- TiRu7O16 (Immm): r2SCAN density 6.65 g/cm³, energy above competing phases 22 meV/atom, cohesive energy 5.36 eV/atom, states at Fermi level 0.31 per eV per atom
- hibonite (calcium hexaluminate), neutral point defect v_Al, Al-rich limit: r2SCAN defect formation energy 11.29 eV
- Mg2Pd5Cu (P4/mmm): r2SCAN density 9.05 g/cm³, energy above competing phases 24 meV/atom, cohesive energy 3.93 eV/atom, states at Fermi level 0.61 per eV per atom
- cubic ruthenium diselenide: r2SCAN+rVV10 shear modulus 106 GPa, Young's modulus 259 GPa
- AgPd2Se3 (P-3m1): r2SCAN+rVV10 bulk modulus 70 GPa
- CsSc(SeO3)2 (P63): G0W0 with the Bethe-Salpeter equation (from r2SCAN) calculated optical gap by G0W0 and the Bethe-Salpeter equation 6.06 eV, energy of the lowest direct exciton by G0W0 and the Bethe-Salpeter equation 6.11 eV, calculated binding energy of the exciton that the optical gap counts 1.09 eV; vs experiment: CsSc(SeO3)2 (Pnma): optical gap = 5.2 eV (298 K, UV-vis diffuse reflectance)
- CdPSe2S (C2/m): HSE06+D3 energy of formation -0.43 eV/atom
- Co2N (P4/mmm), (210) surface: r2SCAN surface energy 1.43 J/m2
- tungsten silicide W2Si (Fddd): r2SCAN energy of formation -0.15 eV/atom
- B-ditantalum pentoxide: r2SCAN+rVV10 bulk modulus 142 GPa
- scandium tin antimonide Sc2SnSb (Cmcm), point defect Li_i: r2SCAN binding energy of one added Li atom -0.21 eV, voltage for one added Li atom -0.21 V, volume that one added Li atom takes up 10.3 Å³, change of the cell's net moment with one Li atom added 0.00 μB
- Zr-Ti-Al compound Zr2TiAl3 (P4/mmm): r2SCAN net moment 0.00 μB/atom
- AgAsO3 (R-3), (11-23) surface: r2SCAN (remark: about 1.7 eV less on a face of like energy) semilocal electron affinity 5.44 eV, semilocal ionisation energy 6.46 eV
- lanthanum zinc arsenide LaZn3As3 (Pnma): r2SCAN electronic permittivity by r2SCAN 15.34
- rhodium diarsenide (P21/c): HSE06 calculated least direct gap 0.76 eV, calculated band gap with spin-orbit coupling 0.70 eV; vs experiment: optical gap = 1.15 eV (300 K, direct), optical gap = 1.15 eV (powder, 298 K, diffuse reflectance)
- keatite (SiO2) (P43212): HSE06 calculated band gap 7.60 eV; vs experiment: SiO2 (P3221): optical gap = 8.5 eV (the onset of absorption, not the exciton's peak, at 80 K, by optical absorption, on a single crystal)